DFT results

Task: estimate the DFT (r2SCAN) result for K2HgSnSe4 (potassium mercury tin selenide) in #121.
Answer: ΔHf -0.9 eV atom⁻¹

Task: estimate the DFT (r2SCAN) result for AgFeI4 (silver iron iodide) in #5.
Answer: calculated E_gap 1.1 eV

Task: estimate the rev-vdW-DF2 result for SnSi2O6 in #21 (+1.2% equibiaxial strain in (001)) (remark: doubtful).
Answer: mh* (harmonic average over directions) 3.024 m_0

Task: estimate the DFT (PBEsol) result for NbInF3 (niobium indium fluoride) in #221 (remark: doubtful: a missing or small moment may come from starting with too little spin, or none).
Answer: ΔHf -1.6 eV atom⁻¹

Task: estimate the DFT (PBEsol) result for Zn2Pb2SnSe5 (zinc lead tin selenide) in #139 (at 4 GPa).
Answer: volume 23 A^3/atom

Q: What does hybrid DFT (HSE06) give for Tl6WO12 (thallium tungsten oxide) in #148 (+2.25% shear deformation between [11-20] and [0001])?
A: The onset energy of strong light absorption (abs. coeff. 10/μm) is 2.971 eV, the power reflection coefficient at 589 nm is 21.54 %, the n(589 nm) is 2.726, the Im(ñ) at 589 nm is 0.120, the n(193 nm) is 1.703 and the Im(ñ) at 193 nm is 1.344.

Task: estimate the DFT (r2SCAN) result for the Y-Pd-Al compound YPd5Al4 in #123 (ε_[100] = -1.5%, uniaxial).
Answer: volume 15 A^3/atom

Q: What does PBEsol+U give for rhombohedral ScCuO2?
A: The volume is 13 A^3/atom.
Experiment gives ScCuO2 (R-3m) a volume of 12.75 Å³/atom (diffraction).

Q: What does r²SCAN+D3(BJ) give for SnF4 (tin fluoride) in #15?
A: The electron effective mass m* is 0.52 m_0.

Task: estimate the DFT (PBEsol) result for TiRh2Ga in Fm-3m.
Answer: electronic density of states near the Fermi level (within about 0.2 eV) 0.845 states/eV per atom and ⟨vF⟩ 2.430 10⁵ m/s

Task: estimate the hybrid DFT (HSE06) result for Ti2Co3NiSiGe3 in #1 (ε_[100] = +2%, uniaxial).
Answer: electronic density of states near the Fermi level (within about 0.2 eV) 0.426 states/eV per atom, strain-induced change in total energy 4.006 meV per atom and uniaxial stress (tension positive) 4.491 GPa

Q: What does PBEsol+DMFT give for tetragonal Sr3Ru2O7 (+2% equibiaxial strain in (110))?
A: The largest lasting magnetic moment of any d shell in the paramagnetic regime is 1.206 μ_B, the instantaneous d-shell moment (maximum over sites) is 1.845 μ_B and the m*/m_band is 2.580.

Task: estimate the MEAM (force field) result for the Mn-Ni compound Mn3Ni5 in #65 (ε = +2% along [010], all other strain components zero) (remark: doubtful: it relaxed to a cell whose proportions differ from the given one's by over 8%).
Answer: strain-induced change in total energy 3.068 meV per atom and uniaxial stress (tension positive) 4.225 GPa

Task: estimate the MACE-MPA-0 (machine-learned potential) result for Ti4NbCN4 in #160.
Answer: stiffness matrix element C44 202.6 GPa, Poisson's ratio (Voigt–Reuss–Hill average) 0.246, polycrystalline longitudinal sound velocity 9.235 km/s, transverse elastic wave velocity in the polycrystal 5.363 km/s and Debye temperature from elastic constants 824.7 K

Q: What does DFT (r2SCAN) give for the Ta-Al-Ga compound Ta4AlGa in #65?
A: The electronic density of states near the Fermi level (within about 0.2 eV) is 0.841 states/eV per atom.

Q: What does r²SCAN+D3(BJ)-ATM give for In4SnTe4 (indium tin telluride) in #205 (remark: without LO-TO splitting)?
A: The top zone-centre optical mode is 190 1/cm.

Q: What does DFT (r2SCAN) give for the Li-Sn compound Li7Sn in #2 (fixed Li7Al cell)?
A: The bulk modulus K is 22 GPa.

Q: What does DFT (PBEsol) give for GeSn2Se2Te in #42?
A: The volume is 26 A^3/atom.

Task: estimate the PBEsol+DMFT result for Ca2CrP3 (calcium chromium phosphide) in #2.
Answer: largest lasting magnetic moment of any d shell in the paramagnetic regime 0.489 μ_B, instantaneous d-shell moment (maximum over sites) 2.018 μ_B and m*/m_band 1.362

Q: What does hybrid DFT (HSE06) give for ZrSeTe in P3m1 (+1.2% biaxial strain in the (0001) plane)?
A: The electronic density of states near the Fermi level (within about 0.2 eV) is 0.124 states/eV per atom.

Task: estimate the LDA (VWN) result for BaVO3 in Pm-3m.
Answer: net magnetic moment μ 0.0 μB per atom

Task: estimate the PET-OMat-S (machine-learned potential) result for the Fe-Ga compound FeGa2 in #70.
Answer: lowest Γ-point phonon frequency excluding acoustic modes (imaginary reported as negative) 61.40 1/cm

Q: What does WC give for the Sc-Zn-Pb compound Sc2Zn5Pb in #38 (remark: doubtful: the average over energy may be far from the value at the Fermi level itself, and can even change the other way)?
A: The electronic density of states near the Fermi level (within about 0.2 eV) is 0.445 states/eV per atom.

Task: estimate the DFT (r2SCAN) result for In3Al2B3P8 in P222.
Answer: volume 19 A^3/atom

Task: estimate the rMS-RPBEl result for BaLiSi (barium lithium silicide) in #194.
Answer: electronic density of states near the Fermi level (within about 0.2 eV) 1.551 states/eV per atom

Q: What does DFT (r2SCAN) give for cubic BiO2?
A: The ρ is 9.843 g/cm^3, the mean nearest-neighbor separation is 2.363 Å, the cell parameter a is 5.458 Å and the shortest distance between bismuth and a neighbouring atom is 2.363 Å.

Q: What does hybrid DFT (HSE06) give for the Nb-Mo-Pt compound Nb5MoPt4 in #123?
A: The calculated E_gap is 0.0 eV.

Task: estimate the DFT (r2SCAN) result for Na3RuF7 in Cm (on the lattice of Ag3RuF7).
Answer: calculated E_gap 0.7 eV

Q: What does DFT (PBEsol) give for the Nb-Al-Sn compound Nb6AlSn in #200?
A: The ΔHf is -0.2 eV atom⁻¹.

Q: What does OFR2 give for the Ti-Bi compound TiBi in #194 (atoms initially in the NiAs-type arrangement)?
A: The ΔHf is -0.2 eV atom⁻¹.

Q: What does hybrid DFT (HSE06) give for Sn2In2Te5 (tin indium telluride) in #156 (P3m1-ordered, unlike-pair fraction 36%)?
A: The electronic density of states near the Fermi level (within about 0.4 eV) is 0.220 states/eV per atom.

Task: estimate the DFT (r2SCAN) result for Sr4Au4AsPBi2 in P3m1 (on the lattice of Sr4Ag4AsPBi2).
Answer: mean nearest-neighbor separation 2.938 Å and mean distance between the gold site and the 3 closest atoms 2.721 Å